With r2SCAN+SOC, we obtain for the monoclinic C2CsN5(001) surface in C2/c (film thickness 15.0 Å) an electron affinity χ of 2.08 eV.
Calculations on Co substituting for Nb in NbTe4 in C2/c (1 in 6) with DFT (r2SCAN) (remark: doubtful: it includes the strain energy of another functional's geometry) yield a substitutional energy of 2.55 eV.
Calculations on tetragonal intermetallic Mg2Sc2Pd3Pt9 in I4/mmm with hybrid DFT (HSE06) yield a D(E) averaged from about 0.4 eV below to about 0.4 eV above E_F of 0.642 states/eV per atom and a mixing enthalpy with respect to P4/mmm MgScPd6 and P4/mmm MgScPt6 of 7.606 meV atom⁻¹.
With hybrid DFT (HSE06), we obtain for W substituting for Zn in ilmenite-type ZnSnO3 in R-3 (1 in 8) (remark: doubtful: the result may have an error that comes from the set-up or the analysis) a maximum local spin moment of 1.118 Bohr magnetons.
Calculations on Cl substituting for S (site 4 of 4) in V2TaMoS8 in P-6m2 (1 in 24) with DFT (LDA) (remark: doubtful: it includes the strain energy of another functional's geometry) yield a substitutional energy of -0.82 eV.
With hybrid DFT (HSE06), we obtain for hexagonal iron aluminum germanide (Fe3Al2Ge) in P63/mmc a net spin moment of 1.11 μ_B/atom.
Calculations on a neutral Sn vacancy defect (site 4 of 4) in monoclinic GeSi7Sn4 in Cm (36-atom simulation cell) with hybrid DFT (HSE06) yield a D(E) averaged from about 0.4 eV below to about 0.4 eV above E_F of 0.063 states/eV per atom.
With SCAN+rVV10, we obtain for B-site Zn (next to 1 C) in rhombohedral B6C in R-3m (1 in every 48 substituted) a D(E) averaged from about 0.4 eV below to about 0.4 eV above E_F of 0.118 states/eV per atom.
With DFT (r2SCAN), we obtain for orthorhombic BO2SeY in Cmc21 a lattice constant a of 5.632 Å, a b of 16.48 Å and a cell length c of 4.183 Å. Experimentally, BO2SeY (Cmc21) has a = 5.662, b = 16.586 Å (on the paper's own axes).
Calculations on Sn-site Bi in tetragonal silver manganese tin sulfide (Ag2MnSnS4) in I-4 (1 in every 4 substituted) with DFT (r2SCAN) yield a cell spin magnetic moment of 1 Bohr magnetons and a maximum local spin moment of 4.310 Bohr magnetons.
With DFT-PBEsol, we obtain for a neutral Y-on-Mg antisite (site 1 of 2) in CaMg6Y in P-6m2 (48-atom cell, from the pure elements) a formation energy of 0.36 eV.
Calculations on a neutral Al vacancy defect in tetragonal intermetallic CuGa4Al in I4/mcm (24-atom cell, μ_i = μ_i(pure element)) with BEEF-vdW (remark: doubtful: it includes the strain energy of another functional's geometry) yield a formation energy of -0.33 eV.
With DFT-PBEsol, we obtain for the (10-10) surface of hexagonal titanium manganese gallium carbide (TiMnGaC) in P63mc (film thickness 10.2 Å) an average nearest-neighbour interatomic distance of 2.090 Å, a slab thickness d between the centres of the outermost atoms of 9.662 Å and a closest atom–atom distance of 1.848 Å.
With hybrid DFT (HSE06), we obtain for the tetragonal intermetallic YHfCu4(101) surface in P4/mmm (film thickness 9.3 Å) a D(E) averaged from about 0.2 eV below to about 0.2 eV above E_F of 0.579 states/eV per atom.
With HSE12s, we obtain for orthorhombic hafnium zirconium aluminum carbide (HfZr2AlC) in Cmc21 a D(E) averaged from about 0.4 eV below to about 0.4 eV above E_F of 0.490 states/eV per atom.
Calculations on the (010) surface of Au3InSbBi in P21/m (8.2 Å film) with DFT-PBEsol yield a vacuum work function of 4.07 eV.
Calculations on the tetragonal intermetallic Nb4Mo(110) surface in I4/m (film thickness 10.3 Å) with DFT (r2SCAN) yield a γ_surf of 2.53 J/m².
With PET-OMat-S (machine-learned potential), we obtain for tetragonal titanium indium carbide (Ti4In2C) in I41/amd (remark: without LO-TO splitting) a highest Γ-point phonon frequency of 652 cm-1.
With rVV10, we obtain for Se-site Te (site 3 of 4) in triclinic Mo3S4Se4Ta in P1 (1 in every 8 substituted) a substitutional energy of 0.65 eV.
Calculations on the (001) surface of orthorhombic europium hydride (EuH2) in Pnma (film thickness 13.8 Å) with BEEF-vdW yield a maximum local spin moment of 6.652 Bohr magnetons.
With AM05, we obtain for orthorhombic intermetallic Li3Zn5Ag6 in Amm2 (remark: doubtful: it includes the strain energy of another functional's geometry) an E_f of -0.13 eV atom⁻¹.
Calculations on monoclinic Nb2S5Se3W2 in Cm with r2SCAN+rVV10 yield a lattice constant a of 25.78 Å, a b of 3.304 Å and a cell length c of 5.721 Å.
Calculations on trigonal Cd6S2Se3Te in P31m with HSE12s yield a calculated bandgap energy of 1.81 eV.
Calculations on the orthorhombic AlIn4P2Sb3(010) surface in Imm2 (film thickness 4.4 Å) with WC yield an ionization potential of 4.49 eV.